DFT results

Formula  Space group  System  Functional  Calculated band gap [eV]  expt.
Sc3AlInN5  Cmcm  -  revPBE  0.53  -
NiCu  P-6m2  -  optB86b-vdW  0.00  -
FeCo2Se4 (001) surface  C2/m  d_slab = 10.7 Å  PBE  0.00  -
alpha-germanium telluride (11-20) surface  -  d_slab = 16.9 Å  HSE06@PBE  1.08  bulk GeTe (distorted rock salt, R3m): band gap 0.6 eV
Ga3AsP2  Cc  -  HSE06@PBE  1.89  -
Ba2Sn2Hf3ZrO12  Cm  -  PBE0@PBE  4.95  -
PbSn4Se5  I4/mmm  (100) surface, 8.5 Å film  PBE  0.69  -
Sn2PtS2Se4  Cm  freestanding sheet, 2-layer stack  PBE+D3(BJ)  0.75  -
InGaScAlO6  R3  -  r²SCAN  3.61  -
NbC (niobium carbide)  F-43m  (110) facet, d_slab = 6.8 Å  rev-vdW-DF2  0.00  bulk NbC (phase not stated): band gap 0 eV (a metal, no gap)
ZnNi2O4  Fd-3m  -  HSE06  0.00  -
ordered BiTa0.5Nb0.5Se4  -  freestanding sheet  HSE06  0.00  -